With HISS, we obtain for Ga4BSb5 (I-4) a computed bandgap energy of 1.37 eV.

Calculations on Ag$_{2}$Au$_{4}$BaSrZn$_{4}$ (C2/m) with PET-OMat-S (machine-learned potential) yield a compression modulus of 59 GPa.

With PBEsol, we obtain for Bi$_{2}$O$_{6}$PdSr (R3) (remark: doubtful) an ε(0) of 36.4.

Calculations on Pd$_{2}$PtSc (P4/mmm) (at 5 gigapascals) with PBEsol yield a volume of 15.0 Å3/atom.

With PET-OMat-S (machine-learned potential), we obtain for In$_{2}$Ni (I4/mcm) a volume of 19.0 Å3/atom.

Calculations on Sr2CaSnTe4 (P2/m) with PBEsol (remark: doubtful) yield an electron band mass of 0.37 m_e.

With PBEsol+DMFT, we obtain for CNNbTi (R3m) (at 7.5 gigapascals) a maximum dynamically screened moment of a d shell in the paramagnetic state of 0.071 Bohr magnetons, a largest instantaneous d-shell moment m$_{inst}$ of 1.634 Bohr magnetons and a m*/m$_{band}$ of 1.091.

With SevenNet-l3i5+D3(BJ) (machine-learned potential), we obtain for 3R-CCl$_{2}$Lu$_{2}$ (remark: without LO-TO splitting) a highest phonon wavenumber at q = 0 (without LO–TO splitting) of 448 cm⁻¹.

With r2SCAN+SOC, we obtain for HfK$_{3}$Te$_{6}$Zr$_{2}$ (Cm) (remark: doubtful: it includes the strain energy of another functional's geometry) a mixing energy relative to KZrTe$_{2}$ and KHfTe$_{2}$ in the R3m structure of -2.325 meV/atom.

Calculations on Mo$_{3}$NbTi$_{2}$ (Pm) with HSE06 yield a computed bandgap energy of 0.00 eV.

With OFR2, we obtain for CrB-type zirconium monosilicide (under biaxial strain of +2% in the (010) plane) a computed bandgap energy of 0.00 eV. Measurements on unstrained ZrSi (B27, Pnma) find a band gap of 0 eV (metallic, no gap).

Calculations on HgGeCl6 (R-3) with PET-MAD-S 1.6+D3(BJ) (machine-learned potential) yield a formation energy per atom of -0.85 eV/atom.

With MS0, we obtain for GeSn (P$\bar{6}$m2) (uniaxial [0001] strain of -0.75%) a density of electronic states g(E) within roughly 0.2 eV on either side of the Fermi level of 0.033 states/eV per atom.

Calculations on CoRh$_{2}$Ti$_{3}$ (P4/mmm) with HISS (remark: doubtful) yield a spin polarisation in the vicinity of the Fermi level of 32.79 %.

Calculations on CdHg3Se4 (I-42m) with PBEsol yield a computed bandgap energy of 0.00 eV.

Calculations on manganese gallium selenide (I$\bar{4}$) (under biaxial strain of -3.6% in the (001) plane) with HSE06 yield a highest spin magnetic moment among all atomic sites of 4.518 Bohr magnetons, an E$_{strain}$ of 9.859 meV/atom and a ⟨σ$_{∥}$⟩ (tension positive) of -1.807 GPa. In experiments on unstrained MnGa2Se4 (I-4), the ordered moment is 4.8 μB (for Mn, neutron powder diffraction at 4.2 and 3 K).

Calculations on Ag$_{3}$Au (P6$_{3}$/mmc) with r2SCAN yield a volume of 17.4 Å3/atom.

With PBEsol, we obtain for S$_{5}$Sc$_{4}$Se (Pm) (remark: doubtful) an ε(0) of 17.9.

With r2SCAN, we obtain for ClSeY (F$\bar{4}$3m) (in the unit cell of LaSeCl) a lowest photon energy hν with α ≥ 10 μm⁻¹ of 3.428 eV, a reflectivity at 589 nm of 18.29 %, an optical constant n at 589 nm of 2.494, an absorption index k at 589 nm of 0.000, an optical constant n at 193 nm of 1.745 and an absorption index k at 193 nm of 1.159.

With MACE-MPA-0 (machine-learned potential), we obtain for O$_{6}$SbScZn$_{2}$ (R3) a compression modulus of 159 GPa.

Calculations on AlCoMnRu (F$\bar{4}$3m) with HSE06 (remark: doubtful) yield a volume of 13.6 Å3/atom.

With PBEsol+D3(BJ), we obtain for BaHgSbH (P4/nmm) a density of electronic states g(E) within roughly 0.2 eV on either side of the Fermi level of 0.179 states/eV per atom.

Calculations on CuGeY$_{2}$ (Amm2) with PBEsol yield an isotropic aggregate V$_{S}$ of 2.756 km s⁻¹ and an elastic Debye temperature θ$_{D}$ of 326.5 K.

With PET-OMAD-S (machine-learned potential), we obtain for K$_{4}$Pb$_{2}$S$_{2}$SeTe (Pm) an elastic Debye temperature θ$_{D}$ of 120.6 K.

Calculations on Cd$_{2}$K$_{2}$SnTe$_{4}$ (C2/m) with r2SCAN+SOC yield a formation energy per atom of -0.74 eV/atom.

With vdW-DF-C09, we obtain for Au3Si (Pm-3m) a density of electronic states g(E) within roughly 0.2 eV on either side of the Fermi level of 0.352 states/eV per atom and an avg. Fermi velocity v$_{F}$ of 8.416 10⁵ m/s.

Calculations on CdHg$_{2}$MgS$_{4}$ (I$\bar{4}$2m) with HSE06 yield a volume of 25.0 Å3/atom.

With r2SCAN, we obtain for Heusler AlNi$_{2}$Ta a density of 10.34 g/cm3, a nearest-neighbor distance averaged over all atoms of 2.570 angstrom, a cell length a of 5.935 angstrom and a mean distance between the tantalum site and the 8 closest atoms of 2.570 angstrom. When it is measured, a = 5.949 Å (Cu2MnAl type).

With r2SCAN+D3(BJ)-ATM, we obtain for AgRhS$_{2}$ (P$\bar{3}$m1) (remark: doubtful) an average high-frequency dielectric constant of 20.15 and a directionally averaged long-wavelength refractive index of 4.489.

Calculations on HfRh2Co (P4/mmm) with HSE12 (remark: without LO-TO splitting) yield a highest phonon wavenumber at q = 0 (without LO–TO splitting) of 233 cm⁻¹.

Calculations on BaF$_{6}$V$_{2}$ (P$\bar{3}$1m) with WC (remark: not the ground state) yield a net magnetization of 0.67 μB/atom.

With HSE06, we obtain for La$_{3}$OSc (Pm$\bar{3}$m) (remark: doubtful: it includes the strain energy of another functional's geometry) a formation energy per atom of -1.19 eV/atom.